First-principles data

DFT (PBEsol) gives a (10-10)-cut slab of ORb2 (about 14 Å thick, with Na for the outermost Rb) a mean nearest-neighbour distance of 2.546 Å, a geometric thickness (center to center of the outermost atoms) of 12.21 Å and a shortest interatomic distance between a substituted site and the remainder of the film of 2.294 Å.

r2SCAN meta-GGA gives Ti_{V} in a sheet of Br6CdV2 (1 in 10) an electron affinity (EA) of 3.52 eV.

MS-B86bl predicts that La2P4Rh3Zn [#115] has an electronic density of states near the Fermi level (within about 0.4 eV) of 0.355 states/eV per atom.

HSE06 hybrid DFT gives a neutral Ca vacancy (12-fold site) in Ba4Ca3Mg [P4/mmm] (32-atom cell) an electronic density of states near the Fermi level (within about 0.4 eV) of 1.126 states/eV per atom.

r2SCAN meta-GGA gives Au6InSn3 [#36] an electronic density of states near the Fermi level (within about 0.4 eV) of 0.354 states/eV per atom.

DFT-LDA gives rhombohedral Cl3Cr [#148] a largest local spin magnetic moment μ_spin of 2.693 μ_B, a magnetocrystalline anisotropy per atom (positive favours an easy axis over an easy plane) of 0.009 meV/atom, a magnetocrystalline anisotropy energy per unit volume (positive values favor an easy axis) of 0.065 MJ/m³ and a mL (most magnetic element) of -0.029 μ_B. Experimentally, it has an ordered moment of 2.86 μB (for Cr, at 5.5 K, by neutron diffraction, on a single crystal).

HSE06 hybrid DFT predicts that Hf_{La} (site 1 of 2) in La4MnOSe6 [#186] (1 in 8) (remark: doubtful) has a calculated energy separation between the highest filled and lowest empty states of 0.128 eV.

vdW-DF-cx predicts that Tl_{Al} in AgAlZr2 [#123] (1 in 8) has an electronic density of states near the Fermi level (within about 0.4 eV) of 0.775 states/eV per atom.

HSE06 hybrid DFT predicts that In_{Si} in Ag2SiSrTe4 [#23] (1 in 4) (remark: doubtful: it includes the strain energy of another functional's geometry) has a ΔE_sub of -0.34 eV.

HISS gives the (10-10) facet of KNaRbSb [#164] (9.7 Å film) a calculated bandgap of 0.47 eV.

optB88-vdW predicts that a (001)-cut slab of Nb3Ti3Zr (about 15 Å thick (on the ordered crystal's own axes), with Hf for the outermost Zr) has a vacuum work function of 3.62 eV.

MS-B86bl gives the (110) facet of B2TiW [#38] (4.4 Å film) an electronic density of states near the Fermi level (within about 0.2 eV) of 0.637 states/eV per atom.